Calculated properties

CdSn<sub>3</sub>Se<sub>4</sub>(10-10) surface (R-3m), 4.8-Å-thick slab
functional: GGA-PBEsol
remark: doubtful: the cells may differ in a second way, such as a distortion that only some of them made, so their differences needn't come from the stated change
valence band maximum below the vacuum level: 4.6 eV

NiRe<sub>2</sub>O<sub>8</sub> (P-3m1), atomically thin sheet, 2L
functional: r2SCAN+rVV10
hole effective mass (harmonic mean over directions): 2.605 m₀
maximum local spin moment: 1.708 μ_B

In<sub>2</sub>Ga<sub>6</sub>AsSb<sub>7</sub> (Cm), neutral V<sub>Sb</sub> center (site 1 of 7), cell size N<sub>atoms</sub> = 48
functional: r²SCAN
average displacement of first-nearest-neighbor atoms away from the defect site: -0.397 Å
maximum host-atom displacement: 0.732 Å

InGaTe2 (I4/mcm), (101) surface, 7.8 Å film
functional: HSE
electron affinity χ: 3.8 eV

LaBSiO<sub>5</sub> stillwellite (P3<sub>1</sub>)
functional: PBEsol+U
calculated largest eigenvalue gap in the neighborhood of the Fermi level: 4.452 eV
calculated occupied-unoccupied gap: 4.452 eV

WMoS3Se (Imm2), neutral W vacancy, 24-atom cell
functional: HSE06+D3(BJ)
calculated occupied-unoccupied gap: 0.180 eV

LiVTiSe<sub>4</sub>(010) surface (Cm), 8.7-Å-thick slab
functional: MS-PBEl
remark: doubtful
total magnetic moment per atom: 0.2 μ_B/atom

Al<sub>6</sub>As<sub>5</sub>Sb (C222), neutral V<sub>Al</sub> center (next to 4 As), pure-element reservoirs, 24-atom supercell
functional: HSE
remark: doubtful: it includes the strain energy of another functional's geometry
E<sub>f</sub>: 4.7 eV

Ba<sub>2</sub>GeO<sub>2</sub>Te<sub>2</sub>(010) surface (P2<sub>1</sub>/m), 15.9-Å-thick slab
functional: HSE03
calculated electronic band gap: 1.6 eV

Rb<sub>2</sub>NiSb<sub>2</sub>, film with its surfaces parallel to the (100) planes, thickness ≈ 7 Å, indices referred to the ordered cell, As substituted for the outermost Sb
functional: HLE16
calculated electronic band gap: 1.0 eV

CrRh<sub>2</sub>Co (I4/mmm)
functional: r²SCAN
unit-cell parameter a: 3.791 Å
lattice parameter c: 7.223 Å

PdNiSn, film with its surfaces parallel to the (010) planes, thickness ≈ 9 Å, indices referred to the ordered cell, Au substituted for the outermost Pd
functional: vdW-DF-cx
density of electronic states g(E) within roughly 0.2 eV on either side of the Fermi level: 0.462 states/eV per atom

HfZrS3Se (C2/m)
functional: LDA
hole effective mass (harmonic mean over directions): 0.280 m₀

Pd<sub>2</sub>Ge(100) surface (I4/mmm), 13.9-Å-thick slab
functional: SevenNet-0 (machine-learned potential)
remark: doubtful
surface energy γ: 1.1 J/m²

Zr<sub>3</sub>Ti<sub>3</sub>Sn<sub>2</sub>Si (P-62m), Sb<sub>Sn</sub> center, 16.7% Sb doping
functional: r2SCAN+D3(BJ)-ATM
density of electronic states g(E) within roughly 0.4 eV on either side of the Fermi level: 0.527 states/eV per atom

triclinic Sr<sub>2</sub>MgMoO<sub>6</sub>, Cl<sub>O</sub> center (site 1 of 3), sublattice concentration 1/24
functional: r²SCAN
calculated largest eigenvalue gap in the neighborhood of the Fermi level: 2.292 eV
calculated occupied-unoccupied gap: 0.040 eV
expt.: undoped Sr2MgMoO6 (P-1): optical gap = 2.7 eV (at room temperature, from the onset of optical absorption)

Hf<sub>2</sub>TiNi<sub>2</sub> (Immm)
functional: PBEsol+DMFT
largest local d moment surviving at long times in the paramagnet: 0.126 μ_B
largest equal-time local magnetic moment of any d shell: 1.636 μ_B
quasiparticle mass enhancement factor m*/m<sub>b</sub>: 1.097

AgCoF4 (Cmmm)
functional: PBEsol+SOC
remark: not the ground state
maximum local spin moment: 2.993 μ_B
maximum on-site orbital magnetic moment (absolute value): 0.145 μ_B

Hf4PtSe6Te4 (P3m1)
functional: r2SCAN+SOC
density of electronic states g(E) within roughly 0.4 eV on either side of the Fermi level: 0.177 states/eV per atom

AgCNS (Pnnm), Cd<sub>Ag</sub> center, sublattice concentration 1/8
functional: r²SCAN
net spin magnetisation per cell: 1 μ_B
maximum local spin moment: 0.207 μ_B

Nb8Ru (I4/mmm), (101) surface, 12.3 Å film
functional: GAM
density of electronic states g(E) within roughly 0.2 eV on either side of the Fermi level: 1.033 states/eV per atom

CoPt<sub>5</sub> (P4/mmm)
functional: PBEsol+DMFT
largest local d moment surviving at long times in the paramagnet: 1.361 μ_B
largest equal-time local magnetic moment of any d shell: 1.803 μ_B
quasiparticle mass enhancement factor m*/m<sub>b</sub>: 1.952

ScNbPt<sub>2</sub>Sn<sub>2</sub> (Pmn2<sub>1</sub>)
functional: PET-OMat-S+D3(BJ) (machine-learned potential)
Voigt–Reuss–Hill shear modulus: 57.60 GPa
E<sub>Hill</sub>: 151.9 GPa
Poisson's ratio (Hill): 0.319
longitudinal sound velocity v<sub>l</sub> (polycrystalline): 4.594 km s⁻¹
transverse elastic wave velocity in the polycrystal: 2.369 km s⁻¹
elastic-constant Debye temperature T<sub>D</sub>: 287.9 K

Zr2TaNbGe2 (Immm)
functional: r²SCAN
calculated electronic band gap: 0.0 eV